Simulation summary

Compound, Space group, Theory, Remark, Result, experiment
wurtzite HgS, -, LAK, doubtful: it includes the strain energy of another functional's geometry, ΔE relative to the ZB phase 2.50 meV/atom, -
zinc-blende AlSb, -, HSE06 hybrid DFT, -, calculated band-gap energy 1.75 eV, "band gap = 1.6 eV (sphalerite, 298 K)"
ε-H2Zr, "I4/mmm, No. 139", DFT-LDA, -, mean density of states in a window of roughly ±0.2 eV centred on EF 0.194 states/eV per atom, -
Ag3Pd, "Pm-3m, No. 221", DFT (PBEsol), -, mean density of states in a window of roughly ±0.4 eV centred on EF 0.291 states/eV per atom; shear modulus (VRH average) 39.90 GPa; isotropic Young's modulus in the Voigt–Reuss–Hill (VRH) scheme 109.1 GPa; highest Γ-point phonon frequency of the simulation cell 191.3 cm^-1; ΔE_mix vs. Fm-3m Ag and Fm-3m Pd -50.88 meV/atom; polycrystalline Poisson's ratio ν (Hill average) 0.367, -
MgCu2-type Pt2Sr, -, DFT (PBEsol), -, atomic volume 19.4 A^3/atom, -
FK, "Fm-3m, No. 225", DFT (PBEsol), -, atomic volume 18.6 A^3/atom, volume = 19.11 Å³/atom (diffraction)
N3Nb2Ti, "P-6m2, No. 187", PET-OMAD-S (machine-learned potential), without LO-TO splitting, highest optical phonon frequency at Γ 616 cm^-1, -
N3Ta2W, "P-62m, No. 189", DFT (PBEsol), -, length of lattice vector a 5.151 Å; lattice parameter c 2.887 Å; calculated density 14.71 g/cc; average distance from each atom to its closest neighbor 2.047 Å, -
VMo2B6, R-3m, revPBE, doubtful: it includes the strain energy of another functional's geometry, enthalpy of mixing ΔH_mix from the P6/mmm end members VB2 and MoB2 0.710 meV/atom, -
antiperovskite CInTi3, -, DFT (PBEsol), -, mean density of states in a window of roughly ±0.2 eV centred on EF 0.673 states/eV per atom; orientationally averaged unscreened plasma frequency 2.832 eV; direction-averaged ρλ 16.09 10⁻¹⁶ Ω m², -
ordered HgSe0.25Te0.75, "P-4m2, No. 115", PET-OMAD-S (machine-learned potential), without LO-TO splitting, highest optical phonon frequency at Γ 146 cm^-1, -
Li3Sb, "Fm-3m, No. 225", MS2, -, hole eff. mass (directional harmonic avg.) 0.294 m0, -
Ba2Si, "Pnma, No. 62", PET-OMAD-S (machine-learned potential), -, atomic volume 36.2 A^3/atom, -
CaMg2Bi2, P-3m1, DFT (PBEsol), -, elastic stiffness coefficient c13 21.38 GPa; elastic stiffness coefficient c33 62.48 GPa; elastic stiffness coefficient c44 26.12 GPa; polycrystalline Poisson's ratio ν (Hill average) 0.240; polycrystalline P-wave velocity 3.509 km s⁻¹; polycrystalline transverse sound velocity 2.052 km s⁻¹, -
ordered Cd0.5Zn0.5O, "I4_1/amd, No. 141", DFT (PBEsol), -, formation energy per atom -1.17 eV per atom, -
AlNiRhTi, "P4mm, No. 99", DFT (PBEsol), -, atomic volume 13.2 A^3/atom, -